Calculated properties

[DFT (PBEsol)] RuNi2Al3 [P4/mmm]: atomic volume = 12.3 A^3/atom
[HSE06 hybrid DFT] ordered In0.25Ga0.75Sb0.5As0.5 [Pm]: atomic volume = 27.2 A^3/atom
[HISS] Ga2AlPSb2 [P3m1], +2% biaxial strain in the (10-10) plane (remark: doubtful): computed lowest direct band-gap energy E_dir = 0.224 eV
[r2SCAN+rVV10] Li2Bi2O2SSe [P4mm]: computed energy gap = 1.69 eV
[r2SCAN meta-GGA] Cs5CuO2Te [P4/mmm]: lowest ω_opt(Γ) (< 0 if imaginary) = 34.58 cm^-1
[r2SCAN meta-GGA] NaMgIrH6 [F-43m]: computed lowest direct band-gap energy E_dir = 4.171 eV
[r2SCAN meta-GGA] ordered BaScAgSe0.5S2.5 [Cm]: CBM effective mass = 0.56 m₀
[LAK] TaVSi2Sb2 [P4mm]: electronic DOS in a window of about ±0.4 eV centered on the Fermi energy = 0.217 states/eV per atom
[HSE06 hybrid DFT] Pb2Cl5F [I4mm]: CBM effective mass = 0.38 m₀
[r2SCAN meta-GGA] Ag2InGaSe2Te2 [C2], +2% biaxial strain in the (001) plane: atomic volume = 30.0 A^3/atom
[HSE06 hybrid DFT] BaCu4P2 [Cmmm]: electronic DOS in a window of about ±0.2 eV centered on the Fermi energy = 0.261 states/eV per atom
[DFT (PBEsol)] PNbO4 [I4_1/a] (remark: without LO-TO splitting): ω_max(Γ) = 906 cm^-1
[HSE06 hybrid DFT] Y3InN [Pm-3m], (001) in-plane biaxial strain of +2.25%: lowest ω_opt(Γ) (< 0 if imaginary) = 104.9 cm^-1
[TPSS] Ta3W2Ru [P4/mmm]: formation enthalpy = -0.22 eV atom⁻¹
[HSE06 hybrid DFT] Mg4Co [I4/m]: atomic volume = 18.4 A^3/atom
[DD-RSH-CAM] beta-cristobalite silicon dioxide [I-42d], (100) in-plane biaxial strain of +4.5%: computed energy gap = 10.69 eV; vs experiment: unstrained SiO2 (amorphous): band gap = 8.9 eV (approximate)
[HSE03] Rb2CrF5 [P4/mmm], (001) in-plane biaxial strain of +1.5%: atomic volume = 20.0 A^3/atom; vs experiment: unstrained Rb2CrF5 (Pnma): volume = 16.11 Å³/atom (diffraction)
[PET-OMat-S (machine-learned potential)] Li3TaS4 [P-43m]: v_L (polycrystal) = 2.879 km s⁻¹, transverse sound velocity v_t of the polycrystalline aggregate = 1.641 km s⁻¹, Θ_D (elastic) = 178.3 K
[DFT (PBEsol)] Co2AlGe2 [P-3m1]: C33 = 362.5 GPa, C44 = 62.01 GPa, Poisson's ratio from the Hill-averaged bulk and shear moduli = 0.296, v_L (polycrystal) = 5.916 km s⁻¹, transverse sound velocity v_t of the polycrystalline aggregate = 3.182 km s⁻¹, Θ_D (elastic) = 447.5 K
[BEEF-vdW] RbY2InS4 [P-6m2]: K_0 = 42 GPa
[r2SCAN meta-GGA] In2SSe2 [Imm2]: average nearest-neighbour interatomic distance = 2.494 Å, length of lattice vector a = 4.108 Å, unit-cell edge length b = 12.22 Å, mean In-site bond distance (CN = 4) = 2.581 Å
[r2SCAN meta-GGA] CsK3Cl4 [Cmmm], +4.5% biaxial strain in the (010) plane (remark: without LO-TO splitting): ω_max(Γ) = 169 cm^-1
[OFR2] WNi3 [R-3m]: computed energy gap = 0.00 eV
[DFT (PBEsol)] Sr4PbS5 [I4/mmm]: formation enthalpy = -1.89 eV atom⁻¹
[DFT-LDA] NaLi2AgSr2S4 [Cm] (remark: doubtful: it includes the strain energy of another functional's geometry): formation enthalpy = -1.52 eV atom⁻¹
[DFT-LDA] TiGaB [P-6m2]: C13 = 82.88 GPa, C33 = 274.8 GPa, C44 = 143.2 GPa, Poisson's ratio from the Hill-averaged bulk and shear moduli = 0.238, v_L (polycrystal) = 7.381 km s⁻¹, transverse sound velocity v_t of the polycrystalline aggregate = 4.328 km s⁻¹
[PBEsol+D3(BJ)] ordered In0.25Al0.75P0.75As0.25 [Pmm2], (001) in-plane biaxial strain of +1.5%: computed energy gap = 1.41 eV
[r2SCAN meta-GGA] Li2CdSnTeSe3 [Cm]: atomic volume = 27.7 A^3/atom
[rVV10] PtCl3I [C2/m], (001) in-plane biaxial strain of +2.4%: maximum first-shell Cl–neighbour separation r_max = 2.484 Å, relative change in the (001) interplanar spacing = -3.768 %
[SCAN+rVV10] In2B3As2Sb3 [Imm2]: atomic volume = 21.7 A^3/atom
[r2SCAN meta-GGA] Ta3V3N4 [P4mm]: formation enthalpy = -1.08 eV atom⁻¹
[HSE06 hybrid DFT] two-layer pseudowollastonite (calcium metasilicate) [C2/c], -1.2% [001] uniaxial strain: computed lowest direct band-gap energy E_dir = 6.626 eV